Computed values

| Crystal | Symmetry | Case | Theory | Remark | Result | experiment |
|---|---|---|---|---|---|---|
| Zr4Hf4C7N | Cm, No. 8 | - | r²SCAN | - | electronic density of states near the Fermi level (within about 0.4 eV) 0.150 states/eV per atom | - |
| K2Cu3Ge5O14 | P-1 | Pb substituting for Ge (site 3 of 3), 1 in 5 | MS0 | - | total spin moment per cell 2.999 Bohr magnetons; maximum spin magnetic moment on a single atom 0.704 Bohr magnetons | - |
| hexagonal perovskite Ta4Ba5O15 | - | Ta-site Hf (3-fold site), site fraction 1/4 | r²SCAN-L | - | total spin moment per cell 1 Bohr magnetons; maximum spin magnetic moment on a single atom 0.262 Bohr magnetons | - |
| Sc3Mn2IrGe3 | Amm2 | - | BLYP | - | calculated electronic band gap 0.00 eV | - |
| Co7Fe3 | P-6m2, No. 187 | - | r²SCAN+rVV10 | doubtful: it includes the strain energy of another functional's geometry | ΔEf 0.06 eV/atom | - |
| Ba8Sb4OH2 | I4/mmm, No. 139 | neutral H vacancy, supercell size: 30 atoms | optB86b-vdW | - | total spin moment per cell 1 Bohr magnetons; maximum spin magnetic moment on a single atom 0.031 Bohr magnetons | - |
| YZr2Zn | P4mm | (110) surface, 7.0 Å film | HSE06 | doubtful: it includes the strain energy of another functional's geometry | specific surface energy 1.31 J/m2 | - |
| VBiZn2O6 | P-1, No. 2 | - | DSH | - | calculated largest gap near EF 5.296 eV; calculated gap between the highest occupied and lowest unoccupied levels 5.296 eV | band gap 2.4 eV (powder, diffuse reflectance) |
| RhIrLa2Mg4 | Amm2, No. 38 | - | PET-OMAD-S (machine-learned potential) | - | Voigt–Reuss–Hill shear modulus 24.46 GPa; E_VRH 64.57 GPa; Hill-averaged Poisson ratio 0.320; longitudinal sound speed in the polycrystalline material 3.857 km/s; transverse elastic wave velocity in the polycrystal 1.984 km/s; θD from the mean sound velocity 234.7 K | - |
| TaHf4SSe9 | P1, No. 1 | neutral Se vacancy (site 2 of 9), supercell size: 30 atoms | LDA | - | electronic density of states near the Fermi level (within about 0.4 eV) 0.328 states/eV per atom | - |
| SrBa3N2FBr | Pm, No. 6 | - | SevenNet-0+D3(BJ) (machine-learned potential) | - | transverse elastic wave velocity in the polycrystal 1.919 km/s; θD from the mean sound velocity 218.9 K | - |
| HfGa2MgO6 | R3, No. 146 | neutral O vacancy (site 2 of 2), supercell size: 40 atoms, reference: pure elements | HSE06 | doubtful: it includes the strain energy of another functional's geometry | formation energy 5.08 eV | - |